Calculated properties

PBEsol+DMFT gives NiTa2Br12 (nickel tantalum bromide) (#2) a calculated electronic band gap of 1.90 eV.
WC gives LaTiNi2Ge2 (lanthanum titanium nickel germanide) (#164) (+3% isotropic strain within the (0001) plane) a calculated electronic band gap of 0.00 eV.
MS-B86bl gives Cu3SbTe4 (#121) (+3% isotropic strain within the (001) plane) a calculated electronic band gap of 0.00 eV.
GW (G₀W₀@HSE06) predicts that Na2La2SbCl5 (#139) (at a pressure of 1 GPa) has a calculated electronic band gap of 0.58 eV.
r2SCAN+SOC gives the Ta-Mo-Pt-Al compound TaMo2Pt2Al4 (#21) (at a pressure of 4 GPa) a calculated electronic band gap of 0.00 eV.
optB88-vdW gives FeB2 (R-3m) a calculated electronic band gap of 0.00 eV.
PBEsol predicts that MgCdS2 (magnesium cadmium sulfide) (#156) has a calculated electronic band gap of 1.87 eV.
HSE06+D3(BJ) gives Hf5Se9Te (#156) (+2% biaxial (0001) strain at constant perpendicular cell length) a calculated electronic band gap of 0.30 eV.
GW (G₀W₀@PBEsol) gives Mg2ZrTiO6 (R3) (+2.4% biaxial strain in the (11-20) plane, other dimensions held) a calculated electronic band gap of 5.57 eV.
HSE06 gives SrPb2N2 (strontium lead nitride) (#164) a calculated electronic band gap of 1.12 eV.
r2SCAN predicts that CoRuFe16 (C2/m) has a calculated electronic band gap of 0.00 eV.
HSE12s+SOC predicts that Hf2Co2SiGe3 (#38) has a calculated electronic band gap of 0.00 eV.
PBEsol predicts that KLaZr2O6 (potassium lanthanum zirconium oxide) (#12) has a calculated electronic band gap of 3.83 eV.
B3PW91 gives C6F8O4 (#2) a calculated electronic band gap of 4.76 eV.
HSEsol predicts that the Pt-Mg-Ga compound Pt4MgGa5 (#8) has a calculated electronic band gap of 0.00 eV.
HSE06 gives the Re-In compound Re5In (#65) a calculated electronic band gap of 0.00 eV.
vdW-DF-C09 gives Zn3Hg2STe4 (#160) (in the Cd3Hg2STe4 lattice) a calculated electronic band gap of 0.00 eV.
PBEsol gives PdZnO2 (palladium zinc oxide) (#166) (shear strain of +1.8% between the [1-100] and [0001] directions) a calculated electronic band gap of 0.00 eV.
HSE06 predicts that SrAuO2 (strontium gold oxide) (#12) (-1.5% uniaxial deformation along [010], cell otherwise fixed) (remark: doubtful: the k-points may have missed a band edge, or a crossing of bands) has a calculated electronic band gap of 3.00 eV.
r2SCAN+SOC predicts that Pd2Pt6In (Imm2) (+0.75% biaxial strain in the (100) plane) has a calculated electronic band gap of 0.00 eV.
rVV10 predicts that SnPt2S3Se3 (#156) (-1.6% isotropic strain within the (0001) plane) has a calculated electronic band gap of 0.36 eV.
HSE06 predicts that Ru7Ir (P4/mmm) has a calculated electronic band gap of 0.00 eV.
Experiment gives BaS (Fm-3m) an optical gap of 3.88 eV (at an unstated temperature). PBEsol predicts that CsCl-type barium monosulfide has a calculated electronic band gap of 1.36 eV.
rVV10 predicts that C10H4Br4N2 (#9) (at a pressure of 6 GPa) (remark: doubtful: the cell isn't fully relaxed) has a calculated electronic band gap of 2.64 eV.
HSE06+D3 predicts that C7BrF4N (#33) (at a pressure of 3 GPa) has a calculated electronic band gap of 4.05 eV.
LDA predicts that the Co-Cu-Al compound Co2Cu4Al9 (#164) has a calculated electronic band gap of 0.00 eV.
B3LYP predicts that As4Te5 (#11) (at a pressure of 1 GPa) has a calculated electronic band gap of 1.60 eV.
revTPSS gives B7P3As2Sb2 (#160) (remark: doubtful: the gap is so narrow that the bands may be crossed or inverted) a calculated electronic band gap of 0.07 eV.
r2SCAN predicts that SrC4O4 (I41/amd) (on the lattice of CaC4O4) has a calculated electronic band gap of 4.11 eV.
HSE06 predicts that RbBr3 (R-3m) has a calculated electronic band gap of 3.33 eV.
TPSS predicts that HfTi3Se8 (hafnium titanium selenide) (#12) has a calculated electronic band gap of 0.00 eV.
GW (G₀W₀@r2SCAN) predicts that ReTe2Cl12 (#2) (-1.2% [001] uniaxial strain) has a calculated electronic band gap of 2.60 eV.